First-principles data

Within ωB97M-V//ωB97X-D3(BJ), gaseous Ru(acac)2⁻ (anion of: bis(acetylacetonato)ruthenium) is found to have a multiplicity of the electronic ground state of 2. initially clean Al(111) after adsorption of 29.0 F atoms per nm² (0.83 nm² slab cell) was studied in RPBE//r2SCAN+rVV10 (remark: a rebuilt layer, which a real surface needn't reach; r2SCAN+rVV10 missed its lab check on level shifts), where its work function Φ equals 3.84 eV and its work function change relative to the unmodified surface equals -0.18 eV. Within PBEsol, halite-type Al0.67Sc0.33N with gallium replacing 8.33% of the host cations (relaxed lattice parameters and positions (zero stress), one Al28Sc16Ga4N48 SQS, no configurational averaging) is found to have an a of 4.225 angstrom. The reaction Si2H6(g) + Cl* → SiH3* + SiH3Cl(g) (exchange with a surface group; the two bonds swap partners) at a surface Ge atom on Cl-passivated Ge(111) (in-plane supercell area 1.25 nm²) was studied in rev-vdW-DF2//r2SCAN+rVV10 (remark: not checked against measurements), where its adsorption energy before reaction (negative if bound) equals -0.18 eV and its energy of reaction between isolated reactants and isolated products equals -0.74 eV. the first intermediate in the aqueous cleavage of the Si-C bond of SiF3-CH3 (a cluster model of a low-k organosilicate) by HF (6 further explicit waters, etchant at 1 mol/L, associative path; at this point: adduct) was studied in B3LYP-D4/C-PCM, where its Si–C distance to the leaving group equals 1.857 angstrom. Within r2SCAN, an O atom (bonded to 1 In and 3 Zn; 2.68 Å from the defect) at an O vacancy holding two H (charge 0; as two H on metals; the missing O was bonded to 1 In, 1 Ga and 2 Zn; nearest metals Ga at 1.8 Å, Zn at 1.8 Å, Zn at 2.5 Å, In at 2.9 Å and Zn at 3.5 Å) in a-In–Ga–Zn–O with cation ratio In:Ga:Zn = 1:3:6 (remark: not checked against measurements; a learned potential made the glass; includes a lasting rearrangement of the glass; with the core hole its sign may differ) is found to have an initial-state chemical shift of the O 1s binding energy from its mean in the defect-free film of -0.12 eV and an initial-state O 1s core-level binding energy shift relative to the same atom in the defect-free structure of -0.59 eV. The etch step *MoOF3 + *F → MoOF4(g) (the Mo is an adatom, and takes F from the terrace) on F-covered Mo(110) (3.6 F atoms per nm² on the terrace) (1.12 nm² slab cell) was studied in RPBE//r2SCAN+rVV10 (remark: not checked against measurements; a lower path may exist; other bonds change too; the saddle may be that of another motion), where its barrier height equals 1.19 eV, its reverse barrier from the adsorbed products equals 0.91 eV and its maximum energy climb along the path through desorption, from any state to a later one equals 2.44 eV. The etch step (*O)Si(OH)3 + H2O(g) → *OH + Si(OH)4(g) (H2O breaking the last Si-O back bond; once the site has reacted with 1 H2O) on α-quartz SiO2(0001) with 9.7 geminal silanols per nm² (1.44 nm² cell) was studied in HSE06-D3(BJ)//r2SCAN+rVV10 (remark: r2SCAN+rVV10 missed its lab check on barriers; a better way to the gas may need less; a higher saddle may lie on the way), where its overall activation barrier including desorption (largest uphill energy difference from any state to a later one) equals 1.76 eV. Within HSE06, H(N) in monoclinic Al7BN8 (space group Cm) (chemically ordered alloy, host site 2a with 1 B/3 Al coordination, d_avg = 1.83 Å) (remark: the host's gap may be too narrow) is found to have a (2+/0) charge transition level above the VBM of 2.90 eV and a (2+/0) charge transition level below the CBM of 2.16 eV. bond scission in SiCl2* yielding SiCl* + Cl* on TiSi2(111) (Strukturbericht C54, Si-terminated, 17.6 preadsorbed Si* per nm²) (slab cell with a surface area of 1.36 nm²) was studied in harmonic transition-state theory on optB88-vdW//rev-vdW-DF2 (remark: the same calculation in rev-vdW-DF2 missed its lab check on clean surfaces' barriers; the surface itself rearranges; the layer rearranges into a lower form than its reference; the layer has a lower arrangement that the search missed; the search may have missed a lower arrangement of the layer), where its base-10 logarithm of the forward reaction rate constant in s⁻¹ at 200 °C equals 3.3, its base-10 logarithm of the forward reaction rate constant in s⁻¹ at 300 °C equals 5.0 and its base-10 logarithm of the forward reaction rate constant in s⁻¹ at 400 °C equals 6.1. Within rev-vdW-DF2, adsorbed cyclic CH(SiCl3)CHCHCHCH on the CoSi2(110) surface exposing both Co and Si (remark: this method missed its lab check on binding energies) is found to have a ΔG of adsorption at 200 °C and a pressure of 10 Pa, harmonic adsorbate model of -0.02 eV, a ΔG of adsorption at 300 °C and a pressure of 10 Pa, harmonic adsorbate model of 0.30 eV and a ΔG of adsorption at 400 °C and a pressure of 10 Pa, harmonic adsorbate model of 0.61 eV. Within LAK on r2SCAN geometries, an O atom (bonded to 2 In and 1 Ga; 3.02 Å from the defect) at interstitial H (charge -1; as a hydroxyl; nearest metals Zn at 2.5 Å, Zn at 2.6 Å, Ga at 2.9 Å, In at 3.4 Å and Ga at 3.5 Å) in a-In–Ga–Zn–O with cation ratio In:Ga:Zn = 1:1:2 (remark: such values missed their lab check; a learned potential made the glass; metals trap two of the electrons, and in HSE06 such forms are almost never as stable as charge +1) is found to have a ¹⁷O C_Q of 5.28 MHz. Within r2SCAN, an O atom (bonded to 1 In, 1 Ga and 2 Zn; 3.90 Å from the defect) at interstitial H (charge -1; as a hydroxyl; nearest metals Ga at 2.6 Å, Zn at 2.6 Å, Zn at 2.8 Å, In at 2.9 Å and In at 3.1 Å) in InGaZnO4 in the amorphous state (remark: such values missed their lab check; a learned potential made the glass; metals trap two of the electrons, and in HSE06 such forms are almost never as stable as charge +1) is found to have a ¹⁷O C_Q of 3.07 MHz and an electric field gradient asymmetry parameter of 0.73. The reaction P-O + HF → P-F + H-O of one molecule with one P-O bond in BPSG with an atomic ratio B:P:Si = 3:2:14 (modeled as Si28B6P4O75) (one representative bond, r = 1.56 Å, attacked atom P (neighbors O ×4), leaving atom O (neighbors P ×1, Si ×1, bond angle 151°)) was studied in rev-vdW-DF2 on r2SCAN+rVV10 geometries (remark: the same calculation in r2SCAN+rVV10 missed its lab check on reaction energies; the glass is a bond-switching model), where its energy of reaction from the separated gas molecule and glass, negative when energetically favored equals -0.24 eV. Within r2SCAN, Ru substituting for Co at the coincidence interface of Si-terminated CoSi2(111) with β-Si3N4(0001) (areal solute density 1/0.49 nm⁻², commensurate 4:1 surface cells, θ = 0°, ε(Si3N4) = -1.2%, -1.2%) (remark: not checked against measurements; an idealized interface, with no sites tried inside the Si3N4; the fracture surfaces are metastable) is found to have an EFS^seg, bulk CoSi2 substitutional site to CoSi2 fracture surface (negative if bound) of -0.53 eV. the polar Pca2₁ phase of HfO2 with 3.12 cat.% Ba and compensating vacancies on 1.56% of O sites ((111) film, -1% biaxial strain, Hf31BaO63 SQS cell, single domain, axis 1 = long axis, axis 3 ∥ P (fluorite reference)) was studied in r2SCAN (remark: not checked against measurements), where its substrate-clamped piezoelectric constant d33,f in the out-of-plane direction equals -3.01 pm/V. inward diffusion of C at the Si-terminated tetragonal WSi2(112) surface (1.2 C atoms/nm², from its most stable site on the surface to that up to 2.15 Å deep) was studied in r2SCAN+rVV10 + harmonic transition-state theory on rescaled rev-vdW-DF2 geometries and vibrations (remark: not checked against measurements; a lower route may have been missed), where its log10 of the rate coefficient in 1/s at 200 °C equals -0.6, its log10 of the rate coefficient in 1/s at 300 °C equals 1.8 and its log10 of the rate coefficient in 1/s at 400 °C equals 3.5. The band of the scissor of AsH2 bonded to Si (one mode per cell) at the reacting site after the step AsH3(g) → AsH2* + H* (at two bonded surface atoms (bare Si and bare Si)) on otherwise H-covered Si(110) (1.3 nm² cell) was studied in r2SCAN+rVV10 (remark: not checked against measurements; this method's intensities are noisy on Si and Ge, and weak ones by twofold or more; the product may have lower forms), where its infrared band strength per cell for out-of-plane polarisation equals 0.0 km/mol. Within ωB97M-V/SMD//B3LYP-D4 with no outer waters, [CoF6]3- in aqueous media (six-coordinate octahedral, total spin 0) (remark: a species may have a lower form) is found to have an IAO net charge q(Co) of 1.65 e and an average F ligand charge (IAO) of -0.78 e. Within HSE06 on r2SCAN geometries, a Ga atom (neighbours O at 1.81, 1.81 and 1.89 Å; nearest metal Zn at 3.01 Å; 1.77 Å from the defect) with the most spin in its sphere at an O vacancy (charge +1; the missing O was bonded to 1 In, 1 Ga and 1 Zn; nearest metals Ga at 1.8 Å, Zn at 1.9 Å, In at 2.4 Å, Zn at 3.3 Å and Zn at 3.4 Å) in a-In–Ga–Zn–O with cation ratio In:Ga:Zn = 2:1:2 (remark: a learned potential made the glass; this form is never the stable one in HSE06) is found to have a s-orbital spin population in the atom's PAW sphere of 0.041 electrons, a spin-up minus spin-down p occupancy of the atom's PAW sphere of 0.070 electrons and a d-orbital spin population in the atom's PAW sphere of 0.016 electrons. the reaction Ru(hfac)2* → Ru(hfac)* + hfac* on Ru(0001) (hfac: hexafluoroacetylacetonate) was studied in harmonic transition-state theory on rev-vdW-DF2 (remark: this method missed its lab check on barriers), where its base-10 logarithm of the forward reaction rate constant in s⁻¹ at 200 °C equals 3.5, its base-10 logarithm of the forward reaction rate constant in s⁻¹ at 300 °C equals 5.4, its base-10 logarithm of the forward reaction rate constant in s⁻¹ at 400 °C equals 6.7 and its common logarithm of the rate constant of the back reaction in s⁻¹ per site, at 300 °C and unit coverages equals 8.0. Within CCSD(T)//ωB97X-D3(BJ), the CCl2 + Br channel of gas-phase CCl2Br dissociation (remark: not checked against measurements) is found to have a 0 K bond dissociation energy of 2.12 eV. Within r2SCAN, Ca3Ir4Si4 (space group I-43m) is found to have a lattice constant a of 7.422 angstrom. In experiments on it, a = 7.417 Å (diffraction). An In atom (neighbours O at 2.15, 2.21, 2.30 and 2.31 Å; nearest metal Zn at 3.13 Å; 2.02 Å from the defect) with the most spin in its sphere at an O vacancy (charge +1; the missing O was bonded to 2 In and 1 Zn; nearest metals In at 2.0 Å, Zn at 2.1 Å, In at 2.3 Å, In at 3.1 Å and Zn at 3.8 Å) in amorphous indium zinc oxide with an atomic In:Zn ratio of 1:1 was studied in r2SCAN (remark: a learned potential made the glass; it may ionize in a larger cell; this form is never the stable one in HSE06), where its s-orbital spin population in the atom's PAW sphere equals 0.158 electrons, its spin-up minus spin-down p occupancy of the atom's PAW sphere equals 0.078 electrons and its d-orbital spin population in the atom's PAW sphere equals 0.001 electrons. Within PBEsol with a finer k-mesh on r2SCAN+rVV10 geometries, a shorted KNbO3-based FeCAP (P4mm phase, (001) orientation) with Pt(001) electrodes (17 cation planes thick, ending in KO, fcc Pt strained to fit the film, abrupt single-domain model) (remark: the same calculation in r2SCAN+rVV10 missed its lab check; a band edge may be pinned at the Fermi level; includes any change in the interface's bonding) is found to have a ΔΦB for electrons (P away from electrode − P toward electrode) of 0.76 eV. a •O≡Hf3 center near the interface of a-HfO2 with single-layer WS2 (1.5 angstroms inside the HfO2 (amorphous) from interface 2) was studied in HSE06+D3(BJ) (remark: one site in one model; a metastable level; the defect moves or rebonds away from this site; this method missed its lab check; includes rebonding), where its mass-weighted structural difference between the equilibrium geometries in charge states +1 and 0 equals 5.1 amu^½ Å. Within PBE0-D3(BJ)//ωB97X-D3(BJ), gaseous GeMe3(Me-amd) (name: (N,N'-dimethylacetamidinato)trimethylgermane) (remark: not checked against measurements) is found to have a vertical ionization energy of 7.37 eV and an IP_ad of 7.05 eV. rutile-type IrO2 ((001) surface orientation, in-plane transport direction orthogonal to [100], no grain boundaries, purely diffuse surface scattering) was studied in r2SCAN + a Boltzmann size-effect model (remark: not checked against measurements; its bulk resistivity comes from a calculation that missed its lab check), where its ρ_film (5 nm, 295 K) equals 14.4 μΩ cm, its ρ_film (10 nm, 295 K) equals 10.8 μΩ cm and its ρ_film (20 nm, 295 K) equals 8.87 μΩ cm. Within r2SCAN, the polar Pca2₁ phase of ZrO2 with 6.25 cat.% La and compensating vacancies on 1.56% of O sites ((001) film, -2% biaxial strain, Zr30La2O63 SQS cell, single domain, axis 1 = long axis, axis 3 ∥ P (fluorite reference)) (remark: not checked against measurements) is found to have a C11 of 388 GPa, a C22 of 352 GPa, a C33 of 384 GPa, a C23 of 139 GPa, a C13 of 127 GPa and a C12 of 166 GPa. Within HSE06-D3(BJ)//r2SCAN+rVV10, bis(ethylcyclopentadienyl)ruthenium adsorbed on H-terminated 4H-SiC(0001) (one H per surface Si atom) (in-plane cell area 0.98 nm²) (remark: not checked against measurements; crowded by its periodic images; on the hexagonally stacked one of this polytype's two terraces) is found to have an adsorption energy for molecular (undissociated) adsorption, negative if favorable of -0.83 eV. An ordered monolayer of the thiol C10H5F17S (R-SH → RS* + ½ H2, R = 1H,1H,2H,2H-perfluorodecyl) on unmodified silver (111) (Γ = 3.47 molecules nm⁻², 1/cell) was studied in BEEF-vdW on rev-vdW-DF2 geometries (remark: this kind of calculation missed its lab check; without the metal adatoms that real thiolates bind; such changes were mostly too negative), where its work-function modification Δϕ due to the coating equals 1.23 eV. Within r2SCAN, cleavage through a sheet of Rh on Cu sites in the (111) plane of Cu (space group Fm-3m) (4.52 Rh per nm² or 1 per 4 primitive cells of the plane, neutral cell, cut between atomic planes 2.06 Å apart, with Rh in the crystal before cleaving) is found to have a Rh Bader charge of -0.44 e, a shortest Rh-Cu interatomic distance of 2.527 angstrom and an expansion perpendicular to the sheet of 0.06 angstrom.